Simulation summary

* W-Co-Ni compound W$_{2}$CoNi (Pmmm), (001)-plane biaxial strain: +2.25%: GGA-PBE volume 14 Å³/atom
* C1 Mo2 N1 Ti2 (I$\bar{4}$m2), (100)-plane biaxial strain: -1.2%: PET-OMAD-S (machine-learned potential) volume 12 Å³/atom
* barium tin arsenide Ba$_{2}$SnAs$_{2}$ (Cmc2$_{1}$): MACE-MPA-0 (machine-learned potential) volume 34 Å³/atom
* Br3 Cl1 Li4 (Pm$\bar{3}$m): PBEsol+D3 volume 19 Å³/atom
* zinc-blende BN, 4.5 GPa: GGA-PBEsol volume 6 Å³/atom [observed: BN (F-43m) at ambient pressure: volume 5.91 Å³/atom (diffraction)]
* HfSnTe₆Zr (P3m1, trigonal): PBE+D3(BJ) volume 30 Å³/atom
* C6 Si5 Sn1 (P3m1), (10$\bar{1}$0)-plane biaxial strain: +0.75%: GFN1-xTB (tight binding) volume 12 Å³/atom
* Cu: GFN1-xTB (tight binding) volume 14 Å³/atom [observed: volume 11.50 Å³/atom (diffraction)]
* trigonal Te (P3$_{1}$21): PBE+D3 volume 33 Å³/atom [observed: volume 33.94 Å³/atom (diffraction)]
* HfZr3O8 (Pmm2): LDA volume 11 Å³/atom
* F1 Mg2 Sc1 Se3 (P$\bar{6}$m2), (0001)-plane biaxial strain: +3%: CHGNet 0.3.0 (machine-learned potential) volume 19 Å³/atom
* molybdenum germanide MoGe$_{3}$ (Pm$\bar{3}$n): GGA-PBE volume 16 Å³/atom
* Li2Sr6SbAsO12 (R-3), +0.8% biaxial strain in the (11-20) plane: GGA-PBEsol volume 14 Å³/atom
* S1 Se3 W2 (Cm), (100)-plane biaxial strain: +1.5%: PBE+D3(BJ) volume 20 Å³/atom
* Ti-V-Ga compound TiVGa$_{5}$ (Pmc2$_{1}$), (010)-plane biaxial strain: -1%: GGA-PBE volume 16 Å³/atom
* NaAgB2Te4 (I422): GGA-PBEsol volume 22 Å³/atom
* Pt (Fm-3m): GGA-PBE volume 16 Å³/atom [observed: volume 15.09 Å³/atom (diffraction)]
* Ge1 In1 Sb1 Se4 (R3m): PBE+D3(BJ) volume 24 Å³/atom
* SnGeN2 (Ima2), +1% biaxial strain in the (001) plane: SevenNet-l3i5 (machine-learned potential) volume 15 Å³/atom
* cuprite Cu$_{2}$O, (001)-plane biaxial strain: +4.5%: r²SCAN volume 13 Å³/atom [observed: unstrained Cu2O (Pn-3m): volume 12.96 Å³/atom (diffraction)]
* Co-Fe compound CoFe (P2/c): EAM (force field) volume 11 Å³/atom [observed: CoFe (Pm-3m): volume 11.66 Å³/atom (diffraction)]
* indium gallium aluminum arsenide In$_{2}$GaAlAs$_{4}$ (Pmm2): GGA-PBE volume 26 Å³/atom
* hafnium vanadium oxide HfVO$_{4}$ (R$\bar{3}$m): MACE-MPA-0 (machine-learned potential) volume 10 Å³/atom
* Ni-Pd compound Ni$_{4}$Pd (Immm): PET-OMat-S (machine-learned potential) volume 12 Å³/atom